Computed values

According to DFT-PBEsol, TiNb3C3 (R3m) has an atomic volume of 12 A^3/atom. According to SevenNet-0 (machine-learned potential), Ti4Cr3C2N5 (R3m) has a minimum optical phonon frequency ω_min at the Γ point (imaginary modes negative) of -92.10 cm^-1. At the PET-MAD-S 1.6+D3(BJ) (machine-learned potential) level, Ta2Se5 (Pmmn) (-3% biaxial strain in the (001) plane, other dimensions held) shows an elastic strain energy of 15.45 meV atom⁻¹ and an average in-plane stress (tensile positive) of -2.656 GPa. According to DFT-PBEsol, GePb8C3 (P3m1) has an atomic volume of 25 A^3/atom. According to rSCAN, CsKPb2As2 (P3m1) has a directional harmonic mean hole mass ⟨1/m_h*⟩⁻¹ of 0.411 m0. At the rev-vdW-DF2 level, NbW3S7Se (P3m1) shows a DOS within ~0.4 eV of E_F of 0.217 states/eV per atom. According to AM05, RhMgIn3 (Pm-3m) (remark: doubtful: it includes the strain energy of another functional's geometry) has an E_f of 0.0 eV per atom. At the revTPSS level, NbAu2 (Fd-3m) (remark: doubtful: it includes the strain energy of another functional's geometry) shows an E_f of 0.3 eV per atom. At the DFT-r2SCAN level, HfTi2N3 (P21/m) shows a bulk modulus of 277 GPa. At the r2SCAN+D3(BJ) level, S (Pnnm) (+2.4% biaxial strain in the (010) plane) shows an atomic volume of 27 A^3/atom. Measurements on unstrained S (Pnnm) find a volume of 26.05 Å³/atom (diffraction). At the DFT-PBEsol level, Y3Sc3C2 (C2) (remark: doubtful: the average over energy may be far from the value at the Fermi level itself, and can even change the other way) shows a DOS within ~0.2 eV of E_F of 1.169 states/eV per atom. At the DFT (LDA) level, CClN (Pmmn) shows a conduction-band effective mass of 0.89 m0.